Calculated properties

SevenNet-l3i5 (machine-learned potential) predicts that Ni2Pd2GeSi3 (space group Pm) (under biaxial strain of +2% in the (001) plane) has a volume of 14.2 Å³ per atom. PET-OMat-S (machine-learned potential) predicts that ZnCdTe2 (space group P3m1) (-0.75% uniaxial strain along [11-20]) has a volume of 32.8 Å³ per atom. PBE+U predicts that TiGe2O6 (space group C222) has a volume of 18.2 Å³ per atom. PET-OMAD-S (machine-learned potential) predicts that GaInSTe (space group Pmn21) has a volume of 25.3 Å³ per atom. DFT-PBE predicts that Zn2SnGeO6 (space group R3) has a volume of 10.8 Å³ per atom. RPBE+D3 gives CuAu-ordered Ga2AsSb (space group P-4m2) a volume of 26.5 Å³ per atom. PET-OMat-S (machine-learned potential) gives Ni3Pt2Ge2Si3 (space group P3m1) (12 GPa) a volume of 14.3 Å³ per atom. DFT-PBE predicts that CdZn3O4 (cadmium zinc oxide) (space group Cm) (8 GPa) has a volume of 12.7 Å³ per atom. DFT-PBE gives intermetallic Hf2Ti3Ni3Ga (space group P63/mcm) a volume of 16.0 Å³ per atom. PW91 predicts that wurtzite GaP has a volume of 21.2 Å³ per atom. Experimentally, GaP (F-43m) has a volume of 20.24 Å³/atom (diffraction). DFT-PBEsol gives K2CrAgBr6 (potassium chromium silver bromide) (space group Fm-3m) a volume of 28.6 Å³ per atom. Stillinger-Weber (force field) predicts that Cd3Hg2Te5 (space group R3m) (-2% biaxial strain in the (100) plane) has a volume of 33.1 Å³ per atom. DFT-PBEsol gives K4InTaCl12 (space group R-3m) a volume of 28.0 Å³ per atom. DFT-PBEsol gives Au2PdIn3Sn6 (space group Cm) (+0.75% biaxial strain in the (100) plane) a volume of 25.0 Å³ per atom. DFT-PBE gives ZnO (space group F-43m) a volume of 12.5 Å³ per atom. In the lab, ZnO (P63mc) shows a volume of 11.90 Å³/atom (293 K, diffraction). rev-vdW-DF2 predicts that Sb4NI (space group P3m1) has a volume of 26.2 Å³ per atom. PET-OMat-S+D3(BJ) (machine-learned potential) gives BaSrTi2O6 (barium strontium titanium oxide) (space group Fm-3m) a volume of 12.5 Å³ per atom. DFT-r2SCAN predicts that α-Zr (space group P63/mmc) (-1.2% biaxial strain in the (0001) plane) has a volume of 23.2 Å³ per atom. Experimentally, unstrained Zr (P63/mmc) has a volume of 23.28 Å³/atom (diffraction). DFT-PBEsol predicts that Ta3CN2 (space group Pmm2) (-0.8% uniaxial strain parallel to [100]) has a volume of 11.4 Å³ per atom. PET-OMat-S (machine-learned potential) gives InGaAlN3 (space group P3m1) (+2.25% biaxial strain in the (0001) plane) a volume of 13.2 Å³ per atom. MACE-MPA-0 (machine-learned potential) predicts that Co2Ni3Si10 (cobalt nickel silicide) (space group R-3m) (under biaxial strain of -1.6% in the (0001) plane) has a volume of 13.0 Å³ per atom. PET-OMAD-S (machine-learned potential) predicts that Ta5Pt3Si8 (tantalum platinum silicide) (space group Pm) (under biaxial strain of +0.75% in the (001) plane) has a volume of 15.0 Å³ per atom. DFT (LDA) predicts that beta′-ZnAg (space group Pm-3m) (+2% uniaxial strain parallel to [111]) has a volume of 14.8 Å³ per atom. When unstrained ZnAg (Pm-3m) is measured, the volume is 15.72 Å³/atom (diffraction). DFT-r2SCAN predicts that L12 SnPt3 (space group Pm-3m) has a volume of 16.4 Å³ per atom. When it is measured, the volume is 16.00 Å³/atom (diffraction). PET-OMat-S (machine-learned potential) predicts that moganite (SiO2) (-1% uniaxial strain parallel to [001]) has a volume of 13.6 Å³ per atom. Measurements on unstrained SiO2 (C2/c) find a volume of 12.67 Å³/atom (298 K, diffraction). DFT (LDA) gives Ba2ZrTiO6 (space group Fm-3m) (-1% uniaxial strain along [110]) a volume of 13.2 Å³ per atom. PET-OMat-S (machine-learned potential) predicts that Ba2HfZrO6 (barium hafnium zirconium oxide) (space group P4/mmm) (+4.5% uniaxial strain parallel to [100]) has a volume of 15.4 Å³ per atom. DFT (LDA) predicts that Ca2SeTe (space group P-6m2) has a volume of 27.6 Å³ per atom. optB88-vdW predicts that Mn2STe (space group Cm) has a volume of 23.6 Å³ per atom. DFT-PBEsol predicts that rhombohedral GaLaO3 (space group R-3c) has a volume of 11.7 Å³ per atom. Experiment gives it a volume of 11.91 Å³/atom (diffraction). DFT-PBEsol gives CoCuSi4 (cobalt copper silicide) (space group R-3m) (2 GPa) a volume of 13.3 Å³ per atom. MACE-MPA-0 (machine-learned potential) predicts that HfZr3Ti2N6 (hafnium zirconium titanium nitride) (space group Amm2) (under biaxial strain of +1.5% in the (001) plane) has a volume of 11.7 Å³ per atom.